Calculated properties

Crystal, Symmetry, Case, Theory, Remark, Result, lab value
Cu2SbTe, No. 38, -, MACE-MPA-0 (machine-learned potential), -, Voigt–Reuss–Hill shear modulus 16.55 GPa; E_VRH 43.66 GPa; ν_H 0.319; longitudinal sound velocity v_l (polycrystalline) 2.943 km s⁻¹; v_t (polycrystal) 1.516 km s⁻¹; θ_D from the mean sound velocity 181.2 K, -
Ba2SrCaS4, No. 10, uniaxial [100] strain of +0.75%, sX-LDA, -, volume 27.8 Å^3/atom, -
GeBi2Se4, No. 166, P = 1 GPa, optB86b-vdW, -, volume 26.4 Å^3/atom, -
Mg2ZrPt3, P4/mmm, -, r2SCAN, doubtful, D(E) averaged from about 0.2 eV below to about 0.2 eV above E_F 0.442 states/eV per atom, -
orthorhombic tridymite (SiO2), C2221, +0.5% biaxial strain in the (001) plane, Tersoff (force field), -, volume 15.8 Å^3/atom, unstrained SiO2 (C2221): volume 15.08 Å³/atom (diffraction)
Rb2K2BeAsP, No. 160, "uniaxial strain ∥ [11-20]: -3%, transverse dimensions constant", PBEsol, without LO-TO splitting, highest optical phonon frequency at Γ 830 cm^-1, -
Sr3W2O9, No. 166, -, PBEsol, -, volume 12.7 Å^3/atom, -
NaLi2Zr3Rh3Sn3, Imm2, -, SG4, doubtful, m_e* 2.34 m₀, -
HfNi5, No. 65, cell parameters taken from HfPd5, HSE12s, -, D(E) averaged from about 0.2 eV below to about 0.2 eV above E_F 0.498 states/eV per atom; electron spin polarization in an energy window around E_F -22.16 %; largest on-site spin moment 1.019 μB, -
Mg3Ir2RhSn3, No. 189, -, r²SCAN+SOC, -, heat of formation -0.40 eV/atom, -
Sc2ZnAl, No. 123, (110) in-plane biaxial strain of +2%, PET-OMAD-S (machine-learned potential), -, volume 19.0 Å^3/atom, -
tetragonal strontium carbide, No. 139, (110) in-plane biaxial strain of +1.2%, PBEsol0, -, calculated E_gap 3.64 eV, -
ordered In0.25Al0.75Sb, No. 139, -, PBEsol, -, elastic stiffness c33 134.5 GPa; elastic stiffness c44 6.06 GPa; ν_H 0.382, -
RbInSbH, No. 156, -, PBEsol, -, bulk modulus B 22 GPa, -
Nb4Ta3Mo2, No. 164, cell parameters taken from Nb4W3Mo2, r2SCAN, -, average nearest-neighbor distance 2.772 angstrom; mean first-shell distance at the Ta site 2.930 angstrom, -
Y2Tl2TeS3, No. 8, -, LDA, doubtful: it includes the strain energy of another functional's geometry, heat of formation -1.43 eV/atom, -